According to DFT (PBE), Pb2GeSn (space group P3m1) has a cell length a of 4.120 Å, a unit-cell edge length c of 9.464 Å, a ρ of 7.229 g/cc and a mean nearest-neighbor separation of 2.814 Å.
At the PBE+U level, monoclinic LiNiSn2O6 (space group C2/c, monoclinic) shows a cell length a of 11.31 Å, a b lattice parameter of 8.229 Å, a unit-cell edge length c of 5.924 Å and a lattice parameter β (conventional cell) of 112.3 °.
According to DFT (PBEsol), rhombohedral Zn2SSe (space group R3m, rhombohedral) (P = 3 GPa) has a cell length a of 3.833 Å, a unit-cell edge length c of 18.81 Å, a ρ of 5.033 g/cc, a mean nearest-neighbor separation of 2.319 Å, a shortest Zn nearest-neighbour distance of 2.287 Å and a distance from Zn to its farthest first-shell neighbor of 2.408 Å.
At the DFT (PBEsol) level, NaCl-type erbium arsenide (remark: not the ground state) shows a cell length a of 5.719 Å, a ρ of 8.600 g/cc and a mean nearest-neighbor separation of 2.859 Å. As measured, it has a = 5.732 Å (diffraction).
According to DFT-LDA, KNbO3 (space group P4mm) has a cell length a of 3.947 Å, a unit-cell edge length c of 3.993 Å, a ρ of 4.805 g/cc, a mean nearest-neighbor separation of 2.095 Å, a shortest Nb nearest-neighbour distance of 1.883 Å and a distance from Nb to its farthest first-shell neighbor of 2.110 Å. When it is measured, a = 3.997, c = 4.063 Å (tetragonal). When KNbO3 (Amm2) is measured, the density is 4.64 g/cm³ (298 K).
According to DFT (PBE), rhombohedral TiTaC2 (space group R-3m, rhombohedral) has a cell length a of 3.124 Å, a unit-cell edge length c of 15.25 Å, a ρ of 9.774 g/cc and a mean nearest-neighbor separation of 2.201 Å.
At the r2SCAN+D3(BJ) level, Se3Cl2 (space group P21/c) (+2.4% uniaxial strain along [100]) shows a cell length a of 7.132 Å, a b lattice parameter of 7.937 Å, a unit-cell edge length c of 10.88 Å, a ρ of 3.845 g/cc, a mean nearest-neighbor separation of 2.302 Å and a shortest Se nearest-neighbour distance of 2.220 Å.
At the DFT (PBE) level, AlTaO4 (space group Cmmm) shows a cell length a of 6.440 Å, a b lattice parameter of 6.589 Å, a unit-cell edge length c of 3.004 Å, a ρ of 7.084 g/cc and a mean nearest-neighbor separation of 1.961 Å. In the lab, AlTaO4 (alumotantite, Pbcn) shows a density of 7.47 g/cm³.
According to PBE+D3(BJ), monoclinic WMo3S4Se4 (space group Cm, monoclinic) (under uniaxial strain of +1.5% in the [001] direction) has a cell length a of 25.47 Å, a b lattice parameter of 3.206 Å, a unit-cell edge length c of 5.644 Å, a ρ of 6.748 g/cc, a mean nearest-neighbor separation of 2.445 Å and a shortest W nearest-neighbour distance of 2.403 Å.
According to DFT (PBEsol), orthorhombic MnCoPtNi (space group Imma, orthorhombic) (biaxially strained by -1% in the (001) plane) has a cell length a of 5.163 Å, a b lattice parameter of 7.191 Å, a unit-cell edge length c of 5.157 Å, a ρ of 12.75 g/cc, a mean nearest-neighbor separation of 2.561 Å and a shortest Pt nearest-neighbour distance of 2.561 Å.
According to DFT (PBE), orthorhombic Sn2GeSi (space group Pmm2, orthorhombic) (under uniaxial strain of +1% in the [001] direction) has a cell length a of 4.272 Å, a b lattice parameter of 4.333 Å, a unit-cell edge length c of 6.253 Å, a ρ of 4.851 g/cc, a mean nearest-neighbor separation of 2.589 Å and a shortest Ge nearest-neighbour distance of 2.518 Å.
According to DFT (r2SCAN), hexagonal perovskite rubidium nickel chloride (under uniaxial strain of +2% in the [0001] direction) has a cell length a of 6.948 Å, a unit-cell edge length c of 6.002 Å, a ρ of 3.316 g/cc, a mean nearest-neighbor separation of 2.623 Å, a shortest Ni nearest-neighbour distance of 2.409 Å and a distance from Ni to its farthest first-shell neighbor of 2.409 Å. In the lab, unstrained RbNiCl3 (P63/mmc) shows a = 6.955, c = 5.906 Å (diffraction).
According to DFT (r2SCAN), monoclinic TaNbN2 (space group Cm, monoclinic) has a cell length a of 16.89 Å, a b lattice parameter of 3.240 Å, a unit-cell edge length c of 5.681 Å, a ρ of 9.674 g/cc, a mean nearest-neighbor separation of 2.053 Å and a lattice parameter β (conventional cell) of 90.31 °.
According to DFT (PBE), a sheet of VReSe2S2 has a cell length a of 3.199 Å, a b lattice parameter of 5.550 Å, a mean nearest-neighbor separation of 2.398 Å, a height difference Δz between the highest and lowest atoms of 3.375 Å, a shortest S nearest-neighbour distance of 2.341 Å and a distance from S to its farthest first-shell neighbor of 2.381 Å.
According to DFT (PBEsol), monoclinic SiGe5N8 (space group Pm, monoclinic) (under uniaxial strain of +1.5% in the [001] direction) has a cell length a of 7.962 Å, a b lattice parameter of 3.049 Å, a unit-cell edge length c of 8.108 Å, a ρ of 4.926 g/cc, a mean nearest-neighbor separation of 1.810 Å and a shortest Ge nearest-neighbour distance of 1.823 Å.
According to DFT-LDA, Au3Sn (space group P-6m2) has a cell length a of 2.995 Å, a unit-cell edge length c of 9.420 Å, a ρ of 16.10 g/cc and a mean nearest-neighbor separation of 2.875 Å.